Calculated properties

## β-Ga2Se3 (Cc), (010) surface
r²SCAN results
E_surf: 0.4 J/m2

## ZnGaPS (Pmn21)
r²SCAN results
remark: no self-trapped carrier was found
EST (hole): 0.00 eV

## Ba6Mg23 (Fm-3m)
r2SCAN+rVV10 results
elastic shear modulus: 18 GPa
modulus of elasticity in tension: 43 GPa

## wurtzite-stannite Cu2HgSiS4
r2SCAN+rVV10 results
average volume per atom: 19 Å³ per atom

## BaTeO3 (barium tellurite) (P21/m), (001) face, atoms: as cut, against: SiC
band alignment (HSE06, as a correction to r2SCAN) results
HSE06 electron injection barrier from cubic SiC: 2.11 eV
HSE06 VBO for holes coming from cubic SiC: -0.44 eV
lowest charge-carrier barrier from cubic-phase SiC with the HSE06 hybrid functional: -0.44 eV

## Cu2HgSnTeS3 (Cm)
HSE results
computed bandgap energy: 0.6 eV

## ZnGaAsS (R3m)
a fit to the RPA's screening (on r2SCAN's bands) results
reciprocal screening length: 1.23 Å⁻¹

## KLuW2O8 (potassium lutetium double tungstate) (C2/c)
DD-r2SCANH with spin-orbit coupling results
computed bandgap energy: 6.0 eV

## Ag2MgSiS4 (I-42m), (001) surface
r²SCAN results
ionization energy: 5.2 eV

## δ-GaSe (P63mc)
r2SCAN+rVV10 results
E_f: -0.7 eV per atom
measured: GaSe (P-6m2): formation enthalpy = -159 kJ/mol (298 K)

## Rb2Zn5As4 (Cmcm), temperature: 300
r²SCAN results
c-axis phonon thermal conductivity κph at T = 300 K (Boltzmann transport equation, r²SCAN meta-GGA): 1.60 W m⁻¹ K⁻¹

## ordered Ge0.25Si0.75O2 (Immm)
r²SCAN results
separation between the self-trapped electron level and the bottom of the conduction band: 1.88 eV
self-trapping energy EST for electrons: 0.24 eV
electron self-trapping energy at a metal or metalloid site: 0.24 eV